Calculated properties

* TiS2, two-dimensional structure: GGA-PBE electron affinity 5.65 eV
* CoPdGe (P4/nmm, #129): r²SCAN D(E) averaged from about 0.2 eV below to about 0.2 eV above E_F 0.600 states/eV per atom, spin polarization around the Fermi energy -73.85 %, maximum local spin moment 0.995 μ_B
* Hg2STe(11-20) surface (R3m, #160), 6.5-Å-thick slab: GGA-PBE electron affinity 4.39 eV
* Sb, film with its surfaces parallel to the (11-20) planes, approx. thickness 11 Å, Sn instead of the outermost Sb: HSEsol computed bandgap energy 0.00 eV
* InGaAl3As5(100) surface (Imm2, #44), 6.1-Å-thick slab: PBEsol+D3(BJ) (remark: doubtful: the gap is so narrow that the bands may be crossed or inverted) computed minimum direct band gap 0.528 eV
* Li2ZrRh4Bi (R-3m, #166): GGA-PBEsol D(E) averaged from about 0.4 eV below to about 0.4 eV above E_F 0.320 states/eV per atom
* tetragonal γ-LiAlO2(001) surface, 6.3-Å-thick slab: GGA-PBE (remark: doubtful: it includes the strain energy of another functional's geometry) γ_surf 1.59 J/m²
* MgHgZn3S5 (Cm, #8), neutral sulfur vacancy (next to 4 Zn), supercell of 30 atoms: optB88-vdW computed maximum gap around the Fermi energy 1.155 eV, computed gap between the highest occupied and lowest unoccupied levels 1.155 eV
* InAl3AsPSb2 (Pmm2, #25), sulfur substituting for arsenic, 1-in-4 replacement: r²SCAN substitution energy E_sub 0.55 eV
* Cu3NbSe3S (R3m, #160): GGA-PBE polycrystalline longitudinal sound velocity 3.639 km/s, shear sound speed (polycrystalline) 2.150 km/s, elastic-constant Debye temperature T_D 250.0 K
* TaNb3(110) surface (Fm-3m, #225), 4.7-Å-thick slab: PET-OMAD-S (machine-learned potential) γ_surf 2.25 J/m²
* ScBiSb2Te6, two-dimensional structure: HSE06 (remark: doubtful) ionization potential (IP) 5.10 eV
* Ge3Si3N8 (R3, #146), neutral nitrogen vacancy (next to 3 Si), supercell of 28 atoms: GGA-PBE total spin moment m_s of the cell 0.999 μ_B, maximum local spin moment 0.095 μ_B
* VCoSi (Pnma, #62): r²SCAN atomic volume 11.8 Å³/atom [lab value: volume = 12.23 Å³/atom (293 K, diffraction)]
* Ta2NbGe6 (C222): PET-MAD-S 1.6 (machine-learned potential) Voigt–Reuss–Hill shear modulus 115.6 GPa, modulus of elasticity (Hill average) 271.9 GPa, largest normal-mode wavenumber at the simulation cell's Brillouin-zone center 252.3 cm⁻¹, mixing energy relative to TaGe2 and NbGe2 in the P6222 structure -0.583 meV atom⁻¹, VRH Poisson's ratio 0.176, polycrystalline longitudinal sound velocity 5.350 km/s
* BaCP2 (R-3m), (10-10) surface, 7.5 Å film: HSE06@PBE electron affinity 3.16 eV